DFT results

| crystal | symmetry | system | observed | theory | remark | result |
|---|---|---|---|---|---|---|
| LaNiO$_{2}$(O$_{2}$) | P$\bar{1}$, No. 2 | - | - | r2SCAN+U | - | square root of the per-axis mean-square displacement (MSD) of La at 298 K 0.078 Å; square root of the per-axis mean-square displacement (MSD) of Ni at 298 K 0.077 Å; square root of the per-axis mean-square displacement (MSD) of O at 298 K 0.094 Å |
| GeSb$_{4}$S$_{7}$ | P2$_{1}$/m, No. 11 | holes | - | HSE06+SOC | - | peak τ-scaled power factor σS²/τ at 300 K 5.5 ×10¹⁰ W/(m K² s); peak τ-scaled power factor σS²/τ at 600 K 13 ×10¹⁰ W/(m K² s); peak τ-scaled power factor σS²/τ at 900 K 20 ×10¹⁰ W/(m K² s) |
| alpha-molybdenum monoboride | - | - | formation enthalpy -104 kJ/mol (at 298 K) | r2SCAN | - | ΔH$_{f}$ -0.5 eV per atom |
| Co$_{5}$FeS$_{8}$ | F$\bar{4}$3m, No. 216 | temp. 600 K | - | r2SCAN | - | κ$_{L}$ 9.8 W m-1 K-1; isotopically pure κ$_{ph}$ 9.8 W m-1 K-1; phonon thermal conductivity κ$_{ph}$ in grains of size 100 nm 6.0 W m-1 K-1; lattice heat diffusivity 3.7 mm²/s; isochoric volumetric heat capacity 2.62 MJ/(m³ K); anharmonic linewidth/frequency (heat-capacity-weighted, %) 1.2 |
| Sr$_{2}$Pt$_{3}$O$_{8}$ | R$\bar{3}$m, No. 166 | - | - | r2SCAN | - | square root of the per-axis mean-square displacement (MSD) of Sr at 0 K 0.038 Å; square root of the per-axis mean-square displacement (MSD) of Pt at 0 K 0.026 Å; square root of the per-axis mean-square displacement (MSD) of O at 0 K 0.052 Å |
| Bi$_{2}$Sb$_{2}$S$_{3}$ | R$\bar{3}$m, No. 166 | temp. 300 K | - | r2SCAN+rVV10 | - | median group velocity of heat-carrying phonons along the direction of highest thermal conductivity 1.1 km/s; median τ of heat-carrying phonons along the κ$_{max}$ direction 11 ps |
| Ti$_{6}$Ru$_{7}$Al$_{16}$ | Fm$\bar{3}$m, No. 225 | - | - | r2SCAN | has imaginary modes | most negative phonon frequency -50 cm-1; high-frequency edge of the phonon DOS 408 cm-1 |
| Na$_{5}$Sm$_{4}$Si$_{4}$O$_{16}$F | I$\bar{4}$, No. 82 | - | - | r2SCAN | signs depend on the cell's orientation | Pockels coefficient r$_{63}$ 0.28 pm/V; Pockels coefficient r$_{41}$ 0.23 pm/V; Pockels coefficient r$_{51}$ 0.04 pm/V; Pockels coefficient r$_{13}$ -0.04 pm/V |
| Mg$_{5}$Se$_{4}$S | Immm, No. 71 | - | - | r2SCAN | - | ε$_{∞}$ 5.58; ε$_{ion}$ 11.8; optical refractive index 2.36; double refraction 0.004; sub-bandgap reflectance 0.164; optical polarizability 28.7 Å³ per formula unit |
| AgMg$_{2}$GaTe$_{4}$ | I$\bar{4}$2m, No. 121 | - | - | r2SCAN and r2SCAN+rVV10 | signs depend on the cell's orientation | linear electrooptic coefficient r63 (electronic only) 3.27 pm/V; linear electrooptic coefficient r41 (electronic only) 3.41 pm/V |
| CaMg$_{2}$BiAs | P3m1, No. 156 | - | - | r2SCAN+rVV10 | - | square root of the per-axis mean-square displacement (MSD) of Ca at 0 K 0.056 Å; square root of the per-axis mean-square displacement (MSD) of Mg at 0 K 0.060 Å; square root of the per-axis mean-square displacement (MSD) of Bi at 0 K 0.035 Å; square root of the per-axis mean-square displacement (MSD) of As at 0 K 0.044 Å |
| Li$_{3}$GdP$_{2}$ | P$\bar{3}$m1, No. 164 | - | - | r2SCAN | - | vibrational Helmholtz free energy at 50 K 50 meV atom⁻¹; vibrational Helmholtz free energy at 100 K 48 meV atom⁻¹; vibrational Helmholtz free energy at 200 K 37 meV atom⁻¹; vibrational Helmholtz free energy at 298 K 17 meV atom⁻¹; vibrational Helmholtz free energy at 600 K -85 meV atom⁻¹; vibrational Helmholtz free energy at 1000 K -276 meV atom⁻¹ |
| CaY$_{2}$S$_{4}$ | Pnma, No. 62 | free carriers (electrons) | - | r2SCAN+SOC | - | Seebeck coefficient at 300 K and a carrier concentration of 1e+18 cm⁻³ -428 μV K⁻¹; Seebeck coefficient at 300 K and a carrier concentration of 1e+19 cm⁻³ -236 μV K⁻¹; Seebeck coefficient at 300 K and a carrier concentration of 1e+20 cm⁻³ -81 μV K⁻¹ |
| monoclinic zinc molybdate | - | temp. 600 K | - | r2SCAN | - | κ$_{L}$ 2.2 W m-1 K-1; isotopically pure κ$_{ph}$ 2.2 W m-1 K-1; phonon thermal conductivity κ$_{ph}$ in grains of size 100 nm 2.0 W m-1 K-1; lattice heat diffusivity 0.62 mm²/s; isochoric volumetric heat capacity 3.49 MJ/(m³ K); anharmonic linewidth/frequency (heat-capacity-weighted, %) 6.9 |
| CaMg$_{5}$Sb$_{4}$ | P$\bar{3}$m1, No. 164 | - | - | r2SCAN+rVV10 | - | c$_{v}$ at 298 K 0.363 J/g·K |
| CsCuO | Cmcm, No. 63 | free carriers (electrons) | - | HSE06+SOC | - | Seebeck coefficient at 300 K and a carrier concentration of 1e+18 cm⁻³ -562 μV K⁻¹; Seebeck coefficient at 300 K and a carrier concentration of 1e+19 cm⁻³ -365 μV K⁻¹; Seebeck coefficient at 300 K and a carrier concentration of 1e+20 cm⁻³ -180 μV K⁻¹; Seebeck coefficient at 300 K and a carrier concentration of 1e+21 cm⁻³ -45 μV K⁻¹ |